Simulation summary

Calculations on intermetallic Co7In (Fm-3m) with hybrid DFT (HSE06) (remark: doubtful: the cell isn't fully relaxed; without LO-TO splitting) yield a highest optical phonon frequency at Γ of 312 cm-1.
Calculations on C1 Cr2 P2 (R-3m) with r2SCAN+D3(BJ) (remark: without LO-TO splitting) yield a highest optical phonon frequency at Γ of 692 cm-1.
Calculations on the titanium molybdenum carbide Ti2Mo2C3 (C2/m) (+1.5% biaxial strain in the (001) plane) with DFT-PBEsol (remark: without LO-TO splitting) yield a highest optical phonon frequency at Γ of 728 cm-1.
With DFT-PBEsol, we obtain for Ba2CN2Br2 (C2/m) (-0.5% biaxial strain in the (001) plane) (remark: without LO-TO splitting) a highest optical phonon frequency at Γ of 1988 cm-1.
Calculations on the calcium tin bromide CaSnBr4 (C2/m) with DFT (LDA) (remark: without LO-TO splitting) yield a highest optical phonon frequency at Γ of 225 cm-1.
With PET-OMat-S (machine-learned potential), we obtain for intermetallic Nb5Au (P4/mmm) (remark: without LO-TO splitting) a highest optical phonon frequency at Γ of 215 cm-1.
With DFT (r2SCAN), we obtain for As4 Ga4 In1 P1 (R3m) (+1.5% biaxial strain in the (0001) plane) (remark: without LO-TO splitting) a highest optical phonon frequency at Γ of 359 cm-1.
Calculations on Ag1 Cl6 K1 P1 (C2) with DFT-PBEsol (remark: without LO-TO splitting) yield a highest optical phonon frequency at Γ of 380 cm-1.
With DFT-PBEsol, we obtain for intermetallic MoAl (P4/nmm) (remark: without LO-TO splitting) a highest optical phonon frequency at Γ of 360 cm-1.
With DFT-PBEsol, we obtain for intermetallic NbCrCo (Imma) (at 6 GPa) (remark: without LO-TO splitting) a highest optical phonon frequency at Γ of 355 cm-1.
Calculations on the beryllium copper tin telluride BeCu2SnTe4 (I-4) with DFT-PBEsol (remark: without LO-TO splitting) yield a highest optical phonon frequency at Γ of 437 cm-1.
Calculations on the zinc silicide Zn2Si (Fm-3m) (+2% biaxial strain in the (001) plane) with DFT-PBEsol (remark: without LO-TO splitting) yield a highest optical phonon frequency at Γ of 248 cm-1.
Calculations on intermetallic NbAl (Fd-3m) with DFT-PBEsol (remark: without LO-TO splitting) yield a highest optical phonon frequency at Γ of 315 cm-1.
Calculations on zinc-blende BP (+3% shear strain between [110] and [001]) with DFT-PBEsol (remark: without LO-TO splitting) yield a highest optical phonon frequency at Γ of 825 cm-1. As measured, unstrained BP (zinc blende, F-43m) has a highest zone-centre phonon of 794 cm⁻¹ (300 K, Raman scattering).
With SevenNet-0 (machine-learned potential), we obtain for Ge2 Si2 V1 W1 (Cm) (remark: without LO-TO splitting) a highest optical phonon frequency at Γ of 329 cm-1.
With hybrid DFT (HSE06), we obtain for rock-salt InN (Fm-3m) (+6.75% shear strain between [110] and [001]) (remark: without LO-TO splitting) a highest optical phonon frequency at Γ of 279 cm-1. In the lab, InN (F-43m) shows a highest zone-centre phonon of 457 cm⁻¹ (film, Raman scattering).
With PET-OMat-S (machine-learned potential), we obtain for intermetallic Mn4GaAl (Cmmm) (-2.4% biaxial strain in the (001) plane) (remark: without LO-TO splitting) a highest optical phonon frequency at Γ of 396 cm-1.
With hybrid DFT (HSE06), we obtain for Mg5 S3 Se1 Te1 (Imm2) (remark: without LO-TO splitting) a highest optical phonon frequency at Γ of 382 cm-1.
Calculations on the barium lead fluoride BaPbF4 (P4/mmm) with PBEsol+D3 (remark: without LO-TO splitting) yield a highest optical phonon frequency at Γ of 340 cm-1.
Calculations on As1 Cd1 Se3 (R-3) with rVV10 (remark: without LO-TO splitting) yield a highest optical phonon frequency at Γ of 265 cm-1.
Calculations on Ga2 In2 N3 Sb1 (Amm2) with PET-MAD-S 1.6 (machine-learned potential) (remark: without LO-TO splitting) yield a highest optical phonon frequency at Γ of 539 cm-1.
Calculations on Ge5Si3 (Cm) (+1% biaxial strain in the (010) plane) with DFT (r2SCAN) (remark: without LO-TO splitting) yield a highest optical phonon frequency at Γ of 404 cm-1.
With PET-OMat-S+D3(BJ) (machine-learned potential), we obtain for Sr2HgO3 (R-3m) (remark: without LO-TO splitting) a highest optical phonon frequency at Γ of 648 cm-1.
Calculations on the sodium calcium phosphide NaCaP (F-43m) with DFT (LDA) (remark: without LO-TO splitting) yield a highest optical phonon frequency at Γ of 246 cm-1.